Simulation summary

orthorhombic magnesium germanium nitride, +2% uniaxial strain along [010] | PET-OMat-S (machine-learned potential) | volume per atom 12.2 Å³/atom
Ti$_6$Nb$_2$Si$_7$Ge in No. 47, at 6 GPa | r2SCAN meta-GGA | volume per atom 14.4 Å³/atom
pyrite-type osmium(IV) sulfide in No. 205 | BLYP | volume per atom 16.2 Å³/atom [lab value: volume = 14.79 Å³/atom (diffraction)]
Au3CuSn4 in P2/m | r2SCAN meta-GGA | volume per atom 21.9 Å³/atom
dilithium carbonate in No. 194 | DFT (PBE) | volume per atom 9.8 Å³/atom [lab value: Li2CO3 (C2/c): volume = 9.74 Å³/atom (diffraction)]
ordered Ge$_{1.5}$Si$_{1.5}$N$_4$ in No. 6, +0.75% uniaxial strain along [100] | DFT (PBEsol) | volume per atom 11.4 Å³/atom
wurtzite GaN in P63mc | PET-OMAD-S+D3(BJ) (machine-learned potential) | volume per atom 11.2 Å³/atom [lab value: volume = 11.52 Å³/atom (diffraction)]
ordered Ge$_{0.7}$Sn$_{0.3}$ in No. 44 | DFT (PBEsol) | volume per atom 26.2 Å³/atom
Ge2Al2O5 in P-3m1 | r2SCAN+rVV10 | volume per atom 10.9 Å³/atom
GaAlO$_3$ in No. 161, +1.2% biaxial strain in the (0001) plane | DFT-LDA | volume per atom 9.0 Å³/atom
ZnB2I8 in P-3m1 | PBE+D3(BJ) | volume per atom 38.2 Å³/atom
ordered K$_{0.5}$Li$_{0.5}$Te in No. 194, at 3 GPa | PW91 | volume per atom 31.5 Å³/atom
MgScGe2 in Amm2, -1.6% biaxial strain in the (001) plane | PET-OMAD-S (machine-learned potential) | volume per atom 18.3 Å³/atom
Ge$_2$SbGaSe$_5$ in No. 156 | vdW-DF-C09 | volume per atom 23.6 Å³/atom
hafnium(IV) telluride in No. 164 | PBE+D3(BJ) (remark: doubtful) | volume per atom 28.6 Å³/atom
Zr2N in P42/mnm | MACE-MPA-0 (machine-learned potential) | volume per atom 16.3 Å³/atom
Bi$_6$LiSe$_8$ in No. 148 | DFT (PBEsol) | volume per atom 27.1 Å³/atom
W$_3$Ta in No. 223, +1% biaxial strain in the (110) plane | DFT-LDA | volume per atom 16.3 Å³/atom
BiCuNCl in No. 160 | DFT-LDA | volume per atom 16.7 Å³/atom
ordered Sn$_{0.0625}$Ge$_{0.1875}$Si$_{0.75}$ in No. 160, -1.5% biaxial strain in the (0001) plane | DFT (PBEsol) | volume per atom 20.8 Å³/atom
Al3C2Si in P63/mmc | SevenNet-l3i5 (machine-learned potential) (remark: doubtful: it relaxed to a cell whose proportions differ from the given one's by over 8%) | volume per atom 11.9 Å³/atom
beta-quartz silicon(IV) oxide | DFT (PBE) | volume per atom 13.9 Å³/atom [lab value: volume = 13.23 Å³/atom (diffraction)]
Ni$_3$VLi$_3$O$_8$ in No. 166 | PET-OMat-S (machine-learned potential) | volume per atom 9.6 Å³/atom
ordered CdSe₀.₂₅S₀.₂₅Te₀.₅ in Pm, (001) plane strained biaxially by -2.4% | PET-OMat-S (machine-learned potential) | volume per atom 31.3 Å³/atom